Task: estimate the PBE result for Ti₂Si₃C₅ in P3m1, trigonal (5 GPa).
Answer: calculated band gap 1.2 eV

Q: What does PBE give for Nb₂HfN₃ (niobium hafnium nitride) in C2/m, monoclinic?
A: The calculated band gap is 0.0 eV.

Task: estimate the r2SCAN0 result for GaCdInO₄ (gallium cadmium indium oxide) in R3m, rhombohedral (with the lattice vectors of ScCdInO₄).
Answer: calculated band gap 3.0 eV

Task: estimate the PBEsol result for MnCoAs (manganese cobalt arsenide) in P4/nmm, tetragonal (+2% biaxial strain parallel to (001), zero out-of-plane strain).
Answer: calculated band gap 0.0 eV

Task: estimate the optB86b-vdW result for Ta3Al5 in Pmmm.
Answer: calculated band gap 0.0 eV

Q: What does rev-vdW-DF2 give for CdGa2SnO6 in P-3m1 (on the lattice of CdAl2SnO6)?
A: The calculated band gap is 0.0 eV.

Task: estimate the PBEsol+SOC result for B2 NiMn in Pm3̄m, cubic (1.5 GPa).
Answer: calculated band gap 0.0 eV
Experiment gives NiMn (L1_0, P4/mmm) at ambient pressure a band gap of 0 eV (a metal, no gap).

Q: What does PBE give for Al₂CS in R3m, rhombohedral (-3.6% biaxial strain parallel to (0001), zero out-of-plane strain)?
A: The calculated band gap is 0.6 eV.

Q: What does HSE06 give for GaP in I-4m2?
A: The calculated band gap is 0.0 eV.
When GaP (phase not stated) is measured, the band gap is 2.24 eV (indirect, approximate).

Task: estimate the LDA result for NbMoCN in R3m, rhombohedral (-3% biaxial strain parallel to (0001), zero out-of-plane strain).
Answer: calculated band gap 0.0 eV

Q: What does PBEsol give for YNbO₄ (yttrium niobium oxide) in I4̄m2, tetragonal (uniaxial strain ∥ [110]: +2%, transverse dimensions constant)?
A: The calculated band gap is 1.8 eV.
Measurements on unstrained YNbO4 (monoclinic fergusonite, C2/c) find a band gap of 4.55 eV (powder, UV-vis diffuse reflectance).

Task: estimate the HSE06 result for tetragonal PbTiO₃ in P4mm, tetragonal.
Answer: calculated band gap 3.2 eV

Q: What does PW91 give for GaAl₂Sb₂As in Imm2, orthorhombic?
A: The calculated band gap is 0.4 eV.

Q: What does PBEsol give for YSc₂InN₄ (yttrium scandium indium nitride) in I4̄m2, tetragonal ((001) biaxial strain, ε = +2%)?
A: The calculated band gap is 0.7 eV.

Task: estimate the HSE06 result for cubic LaAlO₃ in Pm3̄m, cubic (-3% uniaxial strain parallel to [110]).
Answer: calculated band gap 4.5 eV
When unstrained LaAlO3 (perovskite, R-3c) is measured, the band gap is 5.6 eV.

Task: estimate the PBEsol result for Zn3GaAlO6 in R3m (+3% uniaxial strain along [0001]).
Answer: calculated band gap 1.1 eV

Task: estimate the LDA result for sulvanite Cu₃NbSe₄ in P4̄3m, cubic.
Answer: calculated band gap 1.3 eV
Experiment gives Cu3NbSe4 (P-43m) a band gap of 2.14 eV (powder, optical absorption).

Task: estimate the MS2 result for marcasite FeTe₂ in Pnnm, orthorhombic.
Answer: calculated band gap 0.5 eV
Experimentally, it has a band gap of 0.92 eV (thermal gap).

Task: estimate the HSE06@PBE result for ordered Ga₀.₅Al₀.₅P₀.₂₅As₀.₇₅ in Cm, monoclinic (-2% uniaxial strain parallel to [100]).
Answer: calculated band gap 1.6 eV

Q: What does PBEsol give for ordered Ga₀.₅In₀.₅As₀.₅Sb₀.₅ in Pmm2, orthorhombic?
A: The calculated band gap is 0.0 eV.

Task: estimate the revTPSS result for SnWO₅ (tin tungsten oxide) in Cm, monoclinic (10 GPa).
Answer: calculated band gap 2.1 eV

Q: What does PBE0 give for α-Bi₂SeO₅ (remark: doubtful: the step to a band edge, which was taken from another method's bands, may not hold here)?
A: The calculated band gap is 4.7 eV.

Task: estimate the r²SCAN result for NiTiO3 in R3c.
Answer: calculated band gap 2.2 eV

Q: What does HSE06@PBE give for MgZnGeO4 in I212121 (-1.2% uniaxial strain along [010])?
A: The calculated band gap is 4.2 eV.

Task: estimate the PBE0 result for ordered Sn₀.₅Si₀.₂₅Ge₀.₂₅O₂ in P1, triclinic (+1.6% biaxial strain parallel to (010), zero out-of-plane strain).
Answer: calculated band gap 5.0 eV

Task: estimate the PBEsol result for La₂Ni₄Zn₃Ge₃ (lanthanum nickel zinc germanide) in P6/mmm, hexagonal ((0001) biaxial strain, ε = -1.2%).
Answer: calculated band gap 0.0 eV

Task: estimate the HSE06 result for SiS₂ in P4₂/nmc, tetragonal.
Answer: calculated band gap 2.6 eV

Task: estimate the PBEsol result for Al in Cmcm, orthorhombic.
Answer: calculated band gap 0.0 eV
In the lab, Al (Fm-3m) shows a band gap of 0 eV (a metal, no gap).

Task: estimate the r2SCAN+rVV10 result for FeRhPtAl in Pmmm (at 4.5 GPa).
Answer: calculated band gap 0.0 eV

Task: estimate the PBE result for alpha-LiAlO2 in R-3m.
Answer: calculated band gap 6.2 eV

Task: estimate the PBE0 result for rutile (TiO₂) ((001) biaxial strain, ε = -1.5%).
Answer: calculated band gap 4.0 eV
Experimentally, unstrained TiO2 (rutile, P42/mnm) has a band gap of 3.0 eV (bulk).

Task: estimate the PBE result for AlB₂P₃ in P3m1, trigonal (-0.5% uniaxial strain parallel to [0001]).
Answer: calculated band gap 0.3 eV